When IrKSe2 (P-3m1, #164) is calculated with r2SCAN+D3(BJ)-ATM, the energy of formation is -0.79 eV per atom.
We ran revTPSS on Pb2Si3C4Ge (I-4m2, #119) (remark: doubtful: it includes the strain energy of another functional's geometry) and found that its energy of formation is 0.67 eV per atom.
We ran r2SCAN meta-GGA on two-layer pseudowollastonite (CaSiO3) (uniaxial [001] strain of -1.2%) and found that its lattice constant a is 11.84 Å, its lattice constant b is 6.884 Å, its lattice constant c is 10.39 Å, its density is 2.932 g/cm³, its mean distance to the nearest neighbour is 1.740 Å and its shortest distance from Ca to its first shell of neighbours is 2.271 Å. In the lab, unstrained CaSiO3 (α, pseudowollastonite, C2/c) shows a density of 2.905 g/cm³.
We ran SCAN+rVV10 on MoW4C4 (I4/m, #87) and found that its energy of formation is 0.22 eV per atom.
We ran BLYP on Pd2Pt8WCr (Fmmm, #69) (remark: doubtful: it includes the strain energy of another functional's geometry) and found that its energy of formation is -0.11 eV per atom.
We ran r2SCAN meta-GGA on CdMgSi2As4 (I-4, #82) (uniaxial [110] strain of -1.2%) and found that its static permittivity is 12.1.
We ran HSE06 hybrid DFT on SnGaYLa (Amm2, #38) and found that its density of states within about 0.2 eV of the Fermi level is 0.652 states/eV per atom, its mean Fermi velocity is 3.402 10⁵ m/s, its shear modulus (Hill average) is 41.54 GPa, its Young's modulus (Hill average) is 102.3 GPa, its Poisson's ratio (Hill average) is 0.232 and its longitudinal speed of sound in a polycrystal is 4.395 km/s.
When InTl2KBr4 (P2/m, #10) ((100) biaxial strain, ε∥ = -2.4%, ε⊥ = 0) is calculated with DFT (PBEsol), the energy relative to the unstrained cell is 5.488 meV/atom and the mean in-plane stress, positive in tension is -1.103 GPa.
When TlPF6 (R-3m, #166) is calculated with PET-OMat-S (machine-learned potential), the volume is 16.0 Å³ per atom. Experiment gives TlPF6 (Pa-3) a volume of 15.64 Å³/atom (diffraction).
When In2GaBSb3P (Pmm2) is calculated with r2SCAN meta-GGA, the volume is 26.6 Å³ per atom.
We ran DFT (PBEsol) on Ag3TiF7 (R3m) (+2% uniaxial strain along [11-20]) and found that its volume is 13.1 Å³ per atom.
When SnCd7 (Fm-3m, #225) (keeping the Ag7Sn lattice) is calculated with HSE12 (remark: without LO-TO splitting), the top optical phonon is 200 cm⁻¹.